Computed values

CrSi₂ (P6₄22, No. 181), ε_[0001] = -1.2%, uniaxial / GW (G₀W₀@PBE) / calculated E_g 0.5 eV; vs measured: unstrained CrSi2 (P6222): band gap = 0.3 eV (approximate value)
Chevrel-phase BaMo₆S₈, biaxial ε_∥ = -0.5%, (0001) plane / r²SCAN / calculated E_g 0.0 eV
ZnMn2O4 (I41/amd), +2.4% uniaxial strain along [001], other dimensions held / GGA-PBEsol (remark: not the ground state) / calculated E_g 0.2 eV; vs measured: ZnMn2O4 (spinel, I41/amd): band gap = 1.7 eV (p-type)
LaTe₃, atomically thin sheet / GGA-PBEsol / calculated E_g 0.0 eV
MnSi (P213), on the lattice of MnGe / LDA / calculated E_g 0.0 eV; vs measured: unstrained MnSi (P213): band gap = 0 eV (a metal, no gap)
tetragonal LiInO₂, biaxial ε_∥ = +3.6%, (001) plane / SCAN / calculated E_g 2.5 eV; vs measured: unstrained LiInO2 (tetragonal, I41/amd): band gap = 4.0 eV (powder, UV-vis diffuse reflectance)
InB₇N₆P₂ (Cm, No. 8), at 1.5 GPa / PBE+D4 / calculated E_g 0.0 eV
Sr₂ZnWO₆ (Fm3̄m, No. 225) / GGA-PBEsol / calculated E_g 2.8 eV
KScO₂ (R3̄m, No. 166), biaxial ε_∥ = +1.6%, (0001) plane / r²SCAN / calculated E_g 4.1 eV
ordered W₀.₅Mo₀.₅O₃ (P2₁/m, No. 11) / HSEsol / calculated E_g 2.5 eV
Hf2Zr3Ti3N8 (P2/m), -4.5% biaxial strain in the (001) plane / GGA-PBEsol / calculated E_g 0.0 eV
ordered W₀.₅Mo₀.₅S₁.₇₅Se₀.₂₅ (Cm, No. 8), biaxial ε_∥ = -1.2%, (100) plane / GFN1-xTB (tight binding) / calculated E_g 1.5 eV
ordered SrAuSi₀.₅Ge₀.₅ (Pmm2, No. 25) / GGA-PBEsol / calculated E_g 0.0 eV
pyrite-type CdS₂ / HSE06@PBE / calculated E_g 2.1 eV
In3Sn (Cmmm) / GGA-PBE / calculated E_g 0.0 eV; vs measured: In3Sn (I4/mmm): band gap = 0 eV (a metal, no gap)
monoclinic HfO₂ / LDA / calculated E_g 4.0 eV; vs measured: band gap = 5.7 eV (monoclinic)
CsLiZnF₄ (P4/mmm, No. 123), at 6 GPa / HSE06@PBE / calculated E_g 6.4 eV
CdNiCl₄, atomically thin sheet / GGA-PBE / calculated E_g 1.6 eV
double perovskite Cs2AgSbCl6 (Fm-3m) / HSE / calculated E_g 2.3 eV
AlB₃N₄ (P6̄m2, No. 187) / LDA / calculated E_g 3.4 eV
ordered In₀.₅Ga₀.₅S (R3m, No. 160) / GW (G₀W₀@PBE) / calculated E_g 1.9 eV
HgTe (Fm3̄m, No. 225), keeping the SrTe lattice / HSEsol / calculated E_g 0.0 eV; vs measured: unstrained HgTe (F-43m): band gap = 0 eV (a semimetal, at an unstated temperature)
ordered InSb₀.₂₅P₀.₇₅ (P4̄3m, No. 215) / HSE / calculated E_g 0.6 eV
RhCo (P4/mmm) / r²SCAN / calculated E_g 0.0 eV
GeSiN₂O (P2₁, No. 4) / HSE06@PBE / calculated E_g 5.2 eV
SnCSi₂O₈ (C2, No. 5) / GGA-PBE / calculated E_g 2.9 eV
GeF₂ (P2₁2₁2₁, No. 19) / LDA / calculated E_g 3.9 eV
La₂Co₃ (Cmce, No. 64) / optB88-vdW / calculated E_g 0.0 eV
TiAl (P6̄m2, No. 187) / LDA / calculated E_g 0.0 eV; vs measured: TiAl (P4/mmm): band gap = 0 eV (metallic, no gap)
SnPbO₃ (Amm2, No. 38), biaxial ε_∥ = -1.2%, (001) plane / AM05 / calculated E_g 0.8 eV; vs measured: unstrained SnPbO3 (Fd-3m): band gap = 2.8 eV (powder, UV-vis diffuse reflectance)
InBCO, atomically thin sheet / HSE03 / calculated E_g 1.8 eV
Sn₂PtS₅Se (Cm, No. 8), biaxial ε_∥ = +3%, (100) plane / GW (G₀W₀@PBE) / calculated E_g 1.6 eV